Calculations on cubic scandium(III) nitride(110) surface (6.3 Å thick layer) with PBEsol yield an ionization energy of 3.48 eV. With optB88-vdW, we obtain for a (11-20)-oriented surface of zinc silicon nitride (ZnSiN<sub>2</sub>) (P3m1) (6.1 Å thick layer) an ionization energy of 5.61 eV. Calculations on the (100) surface of OsSbSe (P21/c) (11.7 Å film) with HSE06 yield an ionization energy of 5.14 eV. Calculations on a sheet of monoclinic Bi1 Ge1 Sb1 Te4 (Pm, monoclinic) (2 ML) with r2SCAN+rVV10 (remark: doubtful) yield an ionization energy of 4.25 eV. Calculations on pyrite-type zinc diselenide(110) surface (6.7 Å thick layer) with HSE06@PBE yield an ionization energy of 5.65 eV. In experiments on AlN (P63mc), the ionisation energy is 9.5 eV (air-exposed epitaxial film, unchanged after sputter and anneal, synchrotron ARUPS). Calculations on a (10-10)-oriented surface of aluminium nitride (AlN) (13.6 Å thick layer) with HSE06@PBE yield an ionization energy of 6.55 eV. With PBE, we obtain for a (0001) film of Rh2S3 (about 8 Å thick, with In for the outermost Rh) an ionization energy of 5.31 eV. With PBE, we obtain for alpha-lithium metagallate(11-20) surface (7.3 Å thick layer) an ionization energy of 5.82 eV. Calculations on a two-dimensional (2D) nanosheet of STeW (P6<sub>3</sub>mc) (1 ML) with WC (remark: doubtful) yield an ionization energy of 4.35 eV. Calculations on a (100)-oriented surface of disilver sulfide (Ag<sub>2</sub>S) (Cmcm) (9.3 Å thick layer) with LDA yield an ionization energy of 5.85 eV. Calculations on the (010) surface of SnSi5 (Imm2) (11.9 Å film, hydrogen-capped) with r²SCAN yield an ionization energy of 4.40 eV. Calculations on substitutional Si (SiC) in a sheet of carbon (C) (1 out of 32) with PBEsol (remark: doubtful) yield an ionization energy of 4.50 eV. Measurements on GaSe (phase not stated) find an ionisation energy of 5.4 eV. Calculations on a two-dimensional (2D) nanosheet of δ-gallium monoselenide (P6<sub>3</sub>mc) (4L) with LDA yield an ionization energy of 5.46 eV. Calculations on a (11-20)-oriented film of ordered Sc<sub>0.5</sub>In<sub>0.5</sub>N (roughly 8 Å in thickness, corresponding to a {110} face of the cubic parent) with PBEsol yield an ionization energy of 3.99 eV. With PBEsol+D3, we obtain for CsLuS<sub>2</sub>(11-20) surface (P6<sub>3</sub>/mmc) (7.9 Å thick layer) an ionization energy of 3.94 eV. With PBE+D3(BJ), we obtain for a two-dimensional (2D) nanosheet of t-barium tin tetrafluoride (2L) an ionization energy of 5.56 eV. Experimentally, Sb2Se3 (orthorhombic, Pbnm setting, Pnma) has an ionisation energy of 5.13 eV ((100) face, XPS valence band edge and secondary electron cut-off). Calculations on a two-dimensional (2D) nanosheet of diantimony triselenide (Sb<sub>2</sub>Se<sub>3</sub>) (Pnma) (2L) with HSE06@PBE yield an ionization energy of 5.24 eV. Experiment gives ZnS (phase not stated) an ionisation energy of 7.5 eV. With PBEsol, we obtain for hexagonal zinc monosulfide(10-10) surface (9.8 Å thick layer) an ionization energy of 5.96 eV. Calculations on an Al substitutional on Cr (AlCr) in a sheet of CrGeTe<sub>3</sub> (with 16.7% aluminum) with PBEsol yield an ionization energy of 4.99 eV. In experiments on CdS (P63mc), the ionisation energy is 7.26 eV (photoemission). Calculations on hexagonal cadmium monosulfide(11-20) surface (8.3 Å thick layer) with LAK yield an ionization energy of 6.52 eV. In experiments on KI (Fm-3m), the ionisation energy is 7.19 eV (photoelectric threshold). With HSE06@PBE, we obtain for B1 potassium iodide(001) surface (18.0 Å thick layer) an ionization energy of 6.41 eV. With PW91, we obtain for the (001) surface of K3SbS4 (I-43m) (11.5 Å film) an ionization energy of 5.50 eV. With PBE, we obtain for neutral antisite Se on the Te sublattice (SeTe) (site 2 of 3) in a sheet of ordered Sb<sub>2</sub>Se<sub>0.5</sub>Te<sub>2.5</sub> (calculated in a cell of 20 atoms) (remark: doubtful) an ionization energy of 5.09 eV. With HSE06, we obtain for a two-dimensional (2D) nanosheet of indium(II) telluride (InTe) an ionization energy of 5.46 eV.